With optB88-vdW, we obtain for PtGe2 (Fm-3m, no. 225) (remark: doubtful) an electronic density of states near the Fermi level (within about 0.4 eV) of 0.440 states/eV per atom.
With PBEsol+SOC, we obtain for MgMn2O3 (Immm, no. 71) (remark: not the ground state) a calculated energy gap of 0.0 eV.
With optB88-vdW, we obtain for HfSb2 (P4/nmm, no. 129) an atomic volume of 25 Å³ per atom. Measurements on HfSb2 (Pnnm) find a volume of 24.00 Å³/atom (diffraction).
With TM, we obtain for HfTi2SiC4 (P3m1, no. 156) an atomic volume of 13 Å³ per atom.
Calculations on Rb2MoF4Br2 (I4/mmm, no. 139) with HSE yield an atomic volume of 25 Å³ per atom.
With HSEsol, we obtain for K2GaBC2 (C2/m) an electronic density of states near the Fermi level (within about 0.4 eV) of 0.049 states/eV per atom and an alloy formation enthalpy from the P63/mmc parent compounds KBC and KGaC of 122.6 meV per atom.
With HSE03, we obtain for Cr3MnGa2 (P4mm) a lowest ω_opt(Γ) (< 0 if imaginary) of 139.5 1/cm.
Calculations on BaCd2Pb3S6 (C2/m, no. 12) with GGA-PBEsol yield a calculated minimum direct energy gap of 0.985 eV.
Calculations on Ba2N2F (C2/c, no. 15) with GGA-PBEsol yield an electronic density of states near the Fermi level (within about 0.2 eV) of 0.382 states/eV per atom, a VRH shear modulus G of 20.69 GPa, a Young's modulus (Voigt–Reuss–Hill average) of 53.62 GPa, a Hill-averaged Poisson ratio of 0.296, a longitudinal acoustic velocity (polycrystalline average) of 3.574 km/s and a transverse acoustic velocity vT in polycrystalline form of 1.925 km/s.
Calculations on ordered SrSe0.25Te0.75 (Cmmm, no. 65) with PET-OMat-S (machine-learned potential) yield a formation energy from the elements of -1.8 eV/atom.
With GGA-PBEsol, we obtain for BaSrAg2S2Se (Cm, no. 8) (external pressure of 3 GPa) an atomic volume of 24 Å³ per atom.
Calculations on ordered ZrIn0.5Al0.5 (Cmmm, no. 65) with PET-OMAD-S (machine-learned potential) yield a lowest ω_opt(Γ) (< 0 if imaginary) of 76.54 1/cm.
With AM05, we obtain for ordered In2Se2.5S0.5 (Pm, no. 6) a me* of 0.14 m_e.
Calculations on ScAl5N6 (P3m1, no. 156) with M11-L yield a me* of 1.23 m_e.
Calculations on YIr2Zn (R3m, no. 160) with GGA-PBEsol (remark: without LO-TO splitting) yield an ω_max(Γ) of 224 1/cm.
With HSE, we obtain for Rb2PtP2 (Cmcm, no. 63) a calculated energy gap of 1.7 eV.
Calculations on NbWSSe3 (P3m1, no. 156) (under biaxial strain of +1.6% in the (0001) plane, other dimensions fixed) with r²SCAN+D3(BJ) (remark: without LO-TO splitting) yield an ω_max(Γ) of 374 1/cm.
With MACE-MPA-0+D3(BJ) (machine-learned potential), we obtain for ordered MgGeP0.5As1.5 (C2, no. 5) an atomic volume of 24 Å³ per atom.
With Stillinger-Weber (force field), we obtain for sphalerite (ZnS) ((110) in-plane biaxial strain of -0.8%) an atomic volume of 20 Å³ per atom. Experiment gives unstrained ZnS (F-43m) a volume of 19.09 Å³/atom (diffraction).
With r²SCAN, we obtain for tetragonal SrHfO3 (I4/mcm) (+4.5% biaxial strain in the (100) plane, other dimensions held) an energy difference ΔE with respect to the unstrained lattice of 64.21 meV per atom and an average in-plane stress (tensile positive) of 14.97 GPa.
With r²SCAN, we obtain for ordered Sr0.5Ca0.5AuGa (P-3m1, no. 164) a lattice parameter a of 4.563 Å, a lattice parameter c of 7.714 Å, a mass density of 7.890 g/cm³ and an average nearest-neighbor distance of 2.846 Å.
Calculations on SrBi2Sc2O7 (R32, no. 155) with HSE yield a calculated minimum direct energy gap of 4.917 eV.
With GGA-PBEsol, we obtain for CdIr2Sn2 (P-3m1, no. 164) (under biaxial strain of +3% in the (0001) plane, other dimensions fixed) (remark: without LO-TO splitting) an ω_max(Γ) of 182 1/cm.
With r²SCAN, we obtain for BaVNiSb2 (I-4m2) a lowest ω_opt(Γ) (< 0 if imaginary) of 76.00 1/cm.
With r²SCAN+D3(BJ), we obtain for CuSnS3 (R-3, no. 148) (uniaxial [0001] strain of -2.25%) a lattice parameter a of 6.239 Å, a lattice parameter c of 18.13 Å, a mass density of 4.539 g/cm³, an average nearest-neighbor distance of 2.257 Å, a smallest first-neighbour distance of tin of 2.556 Å and a distance from Sn to its farthest first-shell neighbor of 2.562 Å.
With BEEF-vdW, we obtain for Hg7S6Se (R3m, no. 160) a formation energy from the elements of -0.1 eV/atom.
With r²SCAN, we obtain for LaAlTe2 (Pm) (-3.6% uniaxial strain along [001]) an energy difference ΔE with respect to the unstrained lattice of 12.00 meV per atom and a uniaxial stress (tension positive) of -3.686 GPa.
With r²SCAN, we obtain for CdCuTeF (P4/nmm) an atomic volume of 18 Å³ per atom.
Calculations on TiNb4 (C2/m, no. 12) with r²SCAN yield an atomic volume of 18 Å³ per atom.
Calculations on LiAgZnSiSe4 (I-4, no. 82) with HSE yield a formation energy from the elements of -0.7 eV/atom.
Calculations on AuCu7 (Fm-3m) with GGA-PBEsol (remark: without LO-TO splitting) yield an ω_max(Γ) of 261 1/cm.
With HSE12s+SOC, we obtain for La4Ga4O4Se3S5 (Pm) a me* of 0.53 m_e.